Simulation summary

GGA-PBE predicts that low quartz (SiO2) has a cell volume per atom of 13 Å³/atom. Experimentally, it has a volume of 12.62 Å³/atom (diffraction).
GGA-PBE predicts that ZrCoP (F-43m, #216) (remark: without LO-TO splitting) has a top zone-centre optical mode of 288 cm^-1.
GGA-PBEsol predicts that Si6C5Ge (Cm) (-1.5% biaxial strain in the (010) plane) has a calculated energy gap of 0.0 eV.
LAK gives ordered In0.5Al0.5N (Pmn21, #31) (at p = 4.5 GPa) a calculated energy gap of 1.8 eV. In experiments on In0.5Al0.5N (alloy, wurtzite, P63mc), the optical gap is 2.56 eV (film, sputtered on sapphire, degenerate n-type 10^20-10^21 cm-3, Burstein-Moss shifted).
r2SCAN meta-GGA gives Ti2CS MAX phase a cell volume per atom of 12 Å³/atom. In the lab, Ti2CS (P63/mmc) shows a volume of 12.49 Å³/atom (diffraction).
GGA-PBEsol gives Ag3Ni3In2Sb2 (Pmm2, #25) a cell volume per atom of 19 Å³/atom.
HSE06 hybrid DFT predicts that a sheet of Li3Ga2FeS6 (remark: not the ground state) has a highest spin magnetic moment among all atomic sites of 3.783 μB.
PET-OMAD-S (machine-learned potential) gives Li2ScTaS4 (P2/m, #10) a wavenumber of the lowest-lying optical phonon at the Brillouin zone centre (negative if imaginary) of 119.3 cm^-1.
PET-MAD-S 1.6 (machine-learned potential) gives ZrSiC2 (P63mc) a formation energy from the elements of -0.1 eV/atom.
PBE0 predicts that In2AlSb2As (P3m1, #156) ((0001)-plane biaxial strain: +2.4%, cell clamped out of plane) has a calculated energy gap of 0.0 eV.
PBE+U predicts that CdFeMn4O8 (F-43m) has a formation energy from the elements of -1.8 eV/atom.
MACE-MPA-0 (machine-learned potential) gives VMn2Hf (Fm-3m) an incompressibility of 183 GPa.
HSE03 gives TiSnO4 (Pnc2) a calculated direct gap Eg,dir of 4.199 eV.
GGA-PBE predicts that wurtzite InN (P63mc, #186) ((0001) in-plane biaxial strain of -1.2%) has a strain perpendicular to the (0001) plane of 0.867 %.
r2SCAN meta-GGA predicts that Na6S5O (P31m, #157) has a cell volume per atom of 21 Å³/atom.
PET-MAD-S 1.6 (machine-learned potential) predicts that rock-salt SrS (Fm-3m, #225) ((110) in-plane biaxial strain of +1.2%) has a cell volume per atom of 28 Å³/atom. Experiment gives unstrained SrS (Fm-3m) a volume of 27.26 Å³/atom (diffraction).
DFT-LDA predicts that FeCr2Se4 (C2/m, #12) has a calculated energy gap of 0.0 eV.
HSE06 hybrid DFT gives a sheet of CdI2 (ε_biax = +2.25% in plane) a calculated direct gap Eg,dir of 3.755 eV.
PET-OMat-S (machine-learned potential) gives NaLiAu2Ge2 (Imm2, #44) an incompressibility of 52 GPa.
GGA-PBE gives Ta3W2C5 (Immm, #71) ((001) in-plane biaxial strain of +0.5%) a maximum first-shell W–neighbour separation r_max of 2.235 Å and a strain perpendicular to the (001) plane of -0.360 %.
GGA-PBE gives BaGeMoO6 (P312, #149) an electron effective mass m* of 0.80 m_e.
LAK gives HgCd2Te3 (P3m1, #156) a cell volume per atom of 38 Å³/atom.
r2SCAN meta-GGA gives ordered In1.5Al0.5O3 (R3, #146) ((11-20) in-plane biaxial strain of +1%) a c of 14.22 Å, a ρ of 6.635 g/cm³, a mean nearest-neighbour distance of 1.998 Å, a d_min(In–first shell) of 2.107 Å, a maximum first-shell In–neighbour separation r_max of 2.304 Å and a strain perpendicular to the (11-20) plane of -0.813 %.
GLLB-SC predicts that Ge5SiN8 (I-4) has an electron effective mass m* of 0.26 m_e.